1. GaHfTi₂ (space group #47): r²SCAN computed energy gap 0.00 eV
2. AgHg₂InS₄ (space group #121), +2% uniaxial strain along [001]: HSE computed energy gap 0.93 eV
3. WMnMoAl (space group F-43m): GGA-PBEsol computed energy gap 0.00 eV
4. Al₃InN₄ (space group #156), +0.8% biaxial strain in the (0001) plane: r²SCAN computed energy gap 1.89 eV
5. Ba₂Er₂O₅ (space group #12): HSE computed energy gap 4.46 eV
6. AuCdSr₂ (space group #38): HSE computed energy gap 0.00 eV
7. Mg3AlGaSe6 (space group R3m), +3% uniaxial strain along [1-100]: r2SCAN+D3(BJ) computed energy gap 0.21 eV
8. fluorite-type tin dioxide: HSE computed energy gap 1.82 eV [measured: SnO2 (P42/mnm): band gap = 3.6 eV (300 K, optical)]
9. calcium chromate (space group #141), at 2.5 GPa: LDA computed energy gap 2.22 eV
10. Al₅Cu (space group #140): HSE computed energy gap 0.00 eV
11. SeTi₂ (space group #129): HSE computed energy gap 0.00 eV
12. LiNbO3-type MgTiO3 (space group R3c), -1% biaxial strain in the (10-10) plane: LDA computed energy gap 3.46 eV [measured: unstrained MgTiO3 (geikielite, R-3): band gap = 3.7 eV]
13. SeTeZn₂ (space group #115): HSE03 computed energy gap 1.77 eV [measured: ZnSe0.5Te0.5 (alloy, F-43m): band gap = 2.12 eV]
14. CaCdS₃Sr (space group #15): r²SCAN computed energy gap 2.66 eV
15. BrCl₄IK₂S (space group #79): HSE computed energy gap 2.16 eV
16. VZn₅ (space group #10), on the lattice of ZrZn5: LDA+SOC computed energy gap 0.00 eV